orthorhombic intermetallic CoPt$_2$Ni (space group Pmmm) by DFT-LDA => density of states N(E) averaged over approximately E$_F$ ± 0.4 eV 1.372 states/eV per atom, spin polarization around the Fermi energy -31.41 %, largest on-site spin moment 1.788 μB
cubic AlSbO$_3$ (space group Pm$\bar{3}$m) by AM05 => theoretical VBM–CBM gap 1.12 eV
cadmium bromide CdBr$_2$, two-dimensional (2D) nanosheet, double layer, interlayer rotation 180°, Br over a subsurface Br site by PBE+D3 => bilayer E$_{bind}$ per unit area 0.184 J/m2
tetragonal barium strontium zirconium oxide BaSrZr$_2$O$_6$ (space group P4/mmm) by DFT (PBEsol) => formation energy per atom -3.39 eV atom⁻¹
chalcopyrite AgAlSe$_2$ by PET-OMAD-S (machine-learned potential) => mean atomic volume 24.1 Å³/atom; vs experiment: volume 23.83 Å³/atom (diffraction)
tetragonal yttrium tantalum oxide YTaO$_4$ (space group I$\bar{4}$m2) by SevenNet-0 (machine-learned potential) => formation energy per atom -3.23 eV atom⁻¹; vs experiment: YTaO4 (M' monoclinic, P2/c): formation enthalpy -2067 kJ/mol (powder, 298 K, oxide melt solution calorimetry with literature oxide enthalpies)
orthorhombic TaNbO$_4$F$_2$ (space group Pmmm), superlattice with 3/3 periodicity by SevenNet-l3i5 (machine-learned potential) => formation energy per atom -2.77 eV atom⁻¹
trigonal mercury lead magnesium selenide HgPbMg$_2$Se$_4$ (space group P3m1), superlattice with 3/3 periodicity by DFT (r2SCAN) => ρ 5.344 g/cm³, mean NN distance 2.640 Å, a-axis length 4.303 Å, cell length c 44.89 Å, mean interatomic distance between mercury and its 4 nearest neighbouring atoms 2.670 Å, mean interatomic distance between lead and its 4 nearest neighbouring atoms 2.953 Å
monoclinic iron manganese cobalt boride Fe$_2$MnCoB$_4$ (space group Pm), superlattice with 2/2 periodicity by DFT (PBE) => magnetic moment per atom 0.54 μB per atom
molybdenum telluride MoTe$_2$, two-dimensional (2D) nanosheet, bilayer, 0° twist, Te at the hollow site by rev-vdW-DF2 => a-axis length 3.549 Å, mean NN distance 2.737 Å, vertical distance between the top and bottom atoms 10.71 Å, centre-to-centre interlayer spacing 7.084 Å
orthorhombic strontium bismuth tantalum oxide Sr$_2$BiTaO$_6$ (space group Amm2) by DFT (r2SCAN) (remark: doubtful) => electron effective mass 0.88 m_0
WSSe, two-dimensional (2D) nanosheet, bilayer, 0° twist, Se at the hollow site by PBE+D3(BJ) (remark: doubtful) => E$_{vac}$ − E$_{CBM}$ 4.57 eV